DFT-PBEsol run on orthorhombic Cs3F10RbSb2 (space group Amm2, orthorhombic) finished: calculated energy band gap = 4.71 eV
DFT-HSE06 run on CoGe (space group Pnma) finished: calculated energy band gap = 0.00 eV; vs measured: CoGe (P213): band gap = 0 eV (metallic, no gap)
MACE-MPA-0 (machine-learned potential) run on RhAu2Zn3 (space group P4/mmm) finished: softest optical mode frequency at q = 0 (negative if unstable) = 49.10 1/cm
MACE-MPA-0 (machine-learned potential) run on rhombohedral BaHfTe3 (space group R-3c, rhombohedral) (remark: without LO-TO splitting) finished: highest optical phonon frequency at Γ = 161 1/cm
DFT-PBEsol run on cubic Lu2O7Pb2 (space group Fd-3m, cubic) finished: softest optical mode frequency at q = 0 (negative if unstable) = 71.36 1/cm, Δn (n_e − n_o) = 0.000
SevenNet-l3i5 (machine-learned potential) run on GaAl5PAs5 (space group P3m1) finished: volume per atom = 23.1 Å^3/atom
r2SCAN+SOC run on orthorhombic Ag2Au3Ni3 (space group Fmm2, orthorhombic) finished: calculated energy band gap = 0.00 eV
r2SCAN+rVV10 run on monoclinic HfS4Zr (space group P2/m, monoclinic) finished: formation enthalpy = -1.88 eV atom⁻¹
OFR2 run on A15 V3Au (space group Pm-3n), -1.2% biaxial strain in the (001) plane finished: calculated energy band gap = 0.00 eV; vs measured: unstrained V3Au (A15, Pm-3n): band gap = 0 eV (a metal, no gap)
HSE06+D3 run on 1T-HfSe2 (space group P-3m1), +1.5% shear strain between [1-100] and [0001] finished: mean nearest-neighbour (NN) spacing = 2.660 Å, shortest bond length from Se to its first coordination sphere = 2.660 Å, maximum first-shell Se–neighbour separation r_max = 2.660 Å
DFT-r2SCAN run on cubic BiO6Ra2Sc (space group Fm-3m, cubic) finished: volume per atom = 15.2 Å^3/atom
DFT-HSE06 run on hexagonal CdSnZn (space group P63mc, hexagonal), in the MgZnSn lattice finished: DOS near E_F (about ±0.2 eV) = 0.328 states/eV per atom